{"formula": "Na3LiTi2O6", "sg": "P1", "xc": "HSE06", "formation enthalpy [eV/atom]": -2.57}
{"formula": "Sc3P", "sg": "Pnma", "xc": "PBE", "V/N [A^3/atom]": 20.6}
{"formula": "Rh2BH", "sg": "P6_3/mmc", "xc": "r2SCAN", "formation enthalpy [eV/atom]": -0.21}
{"formula": "KFeZnAs2", "sg": "I-4m2", "xc": "HSE06", "calculated minimum direct band gap [eV]": 0.89}
{"formula": "KCrThS4", "sg": "I4mm", "xc": "r2SCAN+rVV10", "V/N [A^3/atom]": 21.9}
{"formula": "ZnGa2P4", "sg": "P2_1", "xc": "HSE06", "calculated E_gap [eV]": 2.08}
{"formula": "Ac2BiPo", "sg": "P4/mmm", "xc": "r2SCAN", "smallest unscreened plasma frequency for any polarisation direction [eV]": 3.68, "maximum plasma frequency over all directions [eV]": 3.78, "rms Fermi velocity [10⁵ m/s]": 7.30, "ρ0λ [10⁻¹⁶ Ω m²]": 26.4, "best-axis resistivity scaling figure of merit ρ0 × λ [10⁻¹⁶ Ω m²]": 26.2, "resistivity times electron mean free path along the axis where the product is largest [10⁻¹⁶ Ω m²]": 26.6}
{"formula": "Cs6PtTe2", "sg": "P-62m", "xc": "r2SCAN+rVV10", "magnetic moment [μB/atom]": 0.00}
{"formula": "Tl2Ba3I8", "sg": "C2", "xc": "DD-r2SCANH with spin-orbit coupling", "calculated E_gap [eV]": 4.39}
{"formula": "CaScOsH6", "sg": "F-43m", "xc": "r2SCAN", "magnetic moment [μB/atom]": 0.10}
{"formula": "TlSiP", "sg": "P-3m1", "xc": "r2SCAN", "rms Fermi velocity [10⁵ m/s]": 6.90, "largest minus smallest plasma energy calculated with r2SCAN [eV]": 3.87}
{"formula": "Li5Sb4", "sg": "Immm", "xc": "r2SCAN+rVV10", "magnetic moment [μB/atom]": 0.00}
{"formula": "2H-LiTaS2", "sg": "P63/mmc", "case": "temperature: 300", "xc": "r2SCAN", "lattice contribution to the thermal conductivity at 300 K, maximized over direction (Boltzmann equation, r2SCAN functional) [W/m·K]": 18.43, "r2SCAN phonon thermal conductivity κph in the direction of poorest heat conduction at 300 K [W/m·K]": 2.30, "κL,max/κL,min (r2SCAN, 300 K)": 8.0, "lattice contribution to the thermal conductivity at 300 K (directional average, single isotope per element, r2SCAN + BTE) [W/m·K]": 13.16, "mean relative phonon linewidth at 300 K (r2SCAN) [%]": 1.5, "relative coherence contribution to the lattice thermal conductivity at 300 K (BTE, r2SCAN) [%]": 1}
{"formula": "PbSc2Br4Cl4", "sg": "C2/m", "xc": "r2SCAN+rVV10", "static relative permittivity": 11.2}
{"formula": "U3Os3Sb4", "sg": "I-42d", "xc": "r2SCAN", "calculated density [g/cm3]": 13.03, "energy of cohesion [eV/atom]": 5.38, "DOS at the Fermi level [per eV per atom]": 1.227}
{"formula": "Na2HgO2", "sg": "I4/mmm", "xc": "G0W0@r2SCAN (with r2SCAN's spin-orbit coupling added)", "smallest direct bandgap in single-shot GW (G₀W₀) with spin–orbit effects [eV]": 3.48, "calculated direct QP gap minus fundamental QP gap (G_0W_0, SOC included) [eV]": 0.14}
{"formula": "HgMnBr4", "sg": "R-3m", "xc": "r2SCAN+U+rVV10, averaged at 300 K", "direction-averaged hole mass [m₀]": 2.34}
{"formula": "Hf2Ge2Te5Se", "sg": "Cm", "xc": "r2SCAN+rVV10", "magnetic moment [μB/atom]": 0.00}
{"formula": "V3Rh", "sg": "Pm-3n", "xc": "LDA", "1/α at 30.4 nm (TDDFT) [nm]": 14.6, "1/α at 58.4 nm (TDDFT) [nm]": 6.8, "reflectance at a wavelength of 30.4 nm from time-dependent density functional theory [%]": 0.76, "reflectance at a wavelength of 58.4 nm from time-dependent density functional theory [%]": 19.0}
{"formula": "SbCO2I3", "sg": "R32", "xc": "HSE06", "calculated E_gap [eV]": 0.00}
{"formula": "RbLuHfO4", "sg": "P2/m", "xc": "r2SCAN+rVV10", "magnetic moment [μB/atom]": 0.00}
{"formula": "Cu2ZrCl6", "sg": "P-3", "xc": "HSE06", "calculated E_gap [eV]": 2.96}
{"formula": "Na2ZrSe3", "sg": "C2/m", "xc": "r2SCAN+rVV10", "static relative permittivity": 19.2}
{"formula": "BaIr2P2", "sg": "P3_121", "experimental value": "BaIr2P2 (I4/mmm): volume 19.58 Å³/atom (diffraction)", "xc": "r2SCAN", "V/N [A^3/atom]": 20.3}